DFT results

Calculations on lithium aluminum disulfide [P3m1] with HSE06 yield a theoretical E$_g$ of 2.56 eV.

With LDA, we obtain for ZrSSe [I2$_1$2$_1$2$_1$] a conduction-band effective mass of 0.97 m_0.

With MACE-MPA-0 (machine-learned potential), we obtain for In$_2$Al$_2$PNSb$_2$ [P3m1] (2 + 2 superlattice) a ΔH$_f$ of -0.12 eV per atom.

Calculations on HfCoNi [Imma] (1 + 1 superlattice) with r²SCAN yield a net magnetization of 0.30 μB/atom.

Calculations on Ga$_3$AlP$_2$Sb$_2$ [Cm] with PBEsol (remark: doubtful: it includes the strain energy of another functional's geometry) yield a ΔH$_f$ of -0.20 eV per atom.

Calculations on WMoSeSTe2 [P3m1] (1 + 1 superlattice) with PBE+rVV10L (remark: doubtful) yield a conduction-band effective mass of 0.56 m_0.

Calculations on a 2D slab of As1 Br1 Zn2 with r2SCAN+rVV10 (remark: doubtful) yield an electron affinity (EA) of 3.97 eV.

With LDA, we obtain for In$_3$GaTe$_2$Se$_2$ [P3m1] (remark: doubtful: it includes the strain energy of another functional's geometry) a ΔH$_f$ of -0.34 eV per atom.

Calculations on GaInNAs [P3m1] with PET-OMat-S (machine-learned potential) yield a mean atomic volume of 19.5 A^3/atom.

With MACE-MPA-0 (machine-learned potential), we obtain for ThCr2Si2-type SrCo$_2$P$_2$ a mean atomic volume of 16.8 A^3/atom. As measured, it has a volume of 16.71 Å³/atom (diffraction).

With PBEsol, we obtain for BaSrPt$_2$AsP [P-3m1] (2 + 2 superlattice) a N(E) within ~0.4 eV of E$_F$ of 0.537 states/eV per atom.

Calculations on Hf$_2$S$_2$TeSe [P3m1] (4 + 4 superlattice) with PBE+D3(BJ) yield a N(E) within ~0.4 eV of E$_F$ of 0.163 states/eV per atom.

With r²SCAN, we obtain for magnesium metastannate [Cm] (remark: doubtful: it includes the strain energy of another functional's geometry) a ΔH$_f$ of -2.25 eV per atom.

With PBEsol, we obtain for ZrTi [P-3m1] (2 + 2 superlattice) a ρ$_0$ × λ (∥ c) of 20.68 10⁻¹⁶ Ω m².

Calculations on a two-dimensional (2D) nanosheet of cobaltous iodide (two layers, parallel, I over I) with rev-vdW-DF2 yield a N(E) within ~0.2 eV of E$_F$ of 0.830 states/eV per atom, a degree of spin polarisation around E$_F$ of 98.62 %, a max. atomic spin moment m$_s$ of 0.899 Bohr magnetons and an interlayer binding energy of the bilayer of 0.202 J/m².

Calculations on WCrN2 [Pmma] with PBEsol (remark: doubtful: it includes the strain energy of another functional's geometry) yield a ΔH$_f$ of -0.53 eV per atom.

With PBE+D3(BJ), we obtain for HfSeS [P3m1] (3 + 3 superlattice) a Voigt–Reuss–Hill shear modulus of 28.16 GPa, an E$_{VRH}$ of 68.26 GPa and a ν (Hill average) of 0.212.

With PBE+D3(BJ), we obtain for Ge4S4Se3Te [P3m1] a theoretical E$_g$ of 0.00 eV.

Calculations on HfSn$_3$Se$_8$ [R-3m] with PBEsol yield a ΔH$_f$ of -0.54 eV per atom.

Calculations on a sheet of GeBiSbTe4 (two layers, parallel, Te over Ge) with LDA (remark: doubtful) yield a work function φ of 5.41 eV.

Calculations on a two-dimensional (2D) nanosheet of indium(II) telluride (two layers, turned 180°, Te over a hollow) with r2SCAN+D3(BJ) yield an electron affinity (EA) of 3.86 eV.

Calculations on LaThAg$_4$ [P6/mmm] (1 + 1 superlattice) with r2SCAN+D3(BJ) yield a ΔH$_f$ of -0.19 eV per atom.

With MS2, we obtain for MnCrNi$_2$As$_2$ [Pmm2] (1 + 1 superlattice) a N(E) within ~0.4 eV of E$_F$ of 0.559 states/eV per atom, a degree of spin polarisation around E$_F$ of -20.07 % and a max. atomic spin moment m$_s$ of 2.785 Bohr magnetons.

Calculations on Ni4GeSi3 [Pm] with MACE-MPA-0 (machine-learned potential) yield a B$_0$ of 157 GPa.